SrGa2O4 (P21/c) was studied in r2SCANh (remark: of the electrons alone, at long wavelengths), where its refractive index n equals 1.75 and its birefringence equals 0.0365.
TlCl (Pm-3m) (on the r2SCAN+rVV10 structure) was studied in HSE06, where its calculated energy gap equals 2.7 eV. Measurements on it find a band gap of 3.22 eV (indirect).
CoSb3 (Im-3) was studied in PET-OMat, harmonic, on a structure that the potential relaxed and DFT didn't (remark: without LO-TO splitting), where its highest optical phonon frequency at Γ equals 255 cm-1. Experiment gives CoSb3 (Im-3) a highest zone-centre phonon of 275 cm⁻¹ (infrared reflectivity).
Within r2SCAN, Ti2CS (P63/mmc) is found to have a sound velocity, longitudinal of 9.00 km/s and a transverse sound speed cT of 5.49 km/s. When it is measured, the longitudinal speed of sound is 8180 m/s (polycrystal) and the transverse speed of sound is 5.2 km/s (hexagonal 211 MAX phase, ceramic, 300 K, ultrasonic echo-pulse).
Bi3FeMo2O12 (C2/c) was studied in PBE, where its a-axis lattice constant equals 17.089 Å, its b-axis length equals 11.888 Å, its lattice constant c equals 5.341 Å and its lattice parameter β equals 107.65 degrees.
Within revPBE+D3, LiBa4Ga5Se12 (P-421c) is found to have a cell volume per atom of 27 Å3/atom. Experimentally, it has a volume of 27.35 Å³/atom (93 K, diffraction).
TiB (Pnma) was studied in HSEsol, where its magnetic moment per atom equals 0.0 μB per atom.
Within r2SCAN+D4, CrB (Cmcm) (remark: in its own antiferromagnetic order) is found to have a magnetic moment per atom of 0.0 μB per atom.
CsCl-type TlI (Pm-3m) was studied in r2SCANh, where its a-axis lattice constant equals 4.243 Å. Experimentally, TlI (Pm-3m) has a = 4.19 Å (B2, red high-temperature modification).
Within r2SCAN+D3, K2Mg(CO3)2 (R-3m) is found to have a C33 of 68.2 GPa, a C44 of 8.6 GPa and a C66 of 65.5 GPa.
Within r2SCANh, orthorhombic CaZrO3 (Pnma) is found to have a rigidity modulus μ of the isotropic aggregate of 96.1 GPa, an isotropic Young's modulus of 242 GPa, an orientation-averaged Poisson's ratio of 0.259, a C11 of 318 GPa, a C12 of 92.9 GPa and a C13 of 121 GPa. When CaZrO3 (Pnma) is measured, the Young's modulus is 180 GPa (ceramic).
Within r2SCAN+D4, rock-salt CdO is found to have a highest zone-center phonon frequency with LO-TO splitting of 461 cm-1 and a Γ-point LO phonon wavenumber of 461 cm-1. In experiments on it, the zone-centre LO phonon is 527 cm⁻¹ (cubic).
Within PBEsol, rock-salt SrTe (Fm-3m) is found to have a cell volume per atom of 36 Å3/atom.
B1 NbC was studied in PET-MAD, harmonic, on a structure that the potential relaxed and DFT didn't (remark: without LO-TO splitting), where its highest optical phonon frequency at Γ equals 411 cm-1. Experiment gives it a zone-centre TO phonon of 17 THz (zone-centre optical mode, TO and LO not distinguished).
iseite (Mn2Mo3O8) was studied in r2SCAN, where its E_form equals -2.1 eV/atom.
Bi4O3(BO3)2 (P21/c) was studied in HSE06+D3 (remark: of the electrons alone, at long wavelengths), where its refractive index n equals 2.19 and its birefringence equals 0.0354.